How well do first-principles methods describe PrSn3 (Pm-3m)?

Volume: expt.: 26.22 Å³/atom (diffraction) | calculated: r²SCAN 27.3 Å³/atom; LDA 25.59 Å³/atom; PBE 27.7 Å³/atom; PBEsol 26.29 Å³/atom; r2SCAN+rVV10 26.85 Å³/atom
Formation energy: expt.: -55.94 kcal/mol, or -0.6064 eV/atom (formation enthalpy, AuCu3 type, 298 K, DTA) | calculated: PBE -0.498 eV/atom; LDA -0.564 eV/atom; r²SCAN -0.487 eV/atom; PBEsol -0.56 eV/atom; r2SCAN+rVV10 -0.543 eV/atom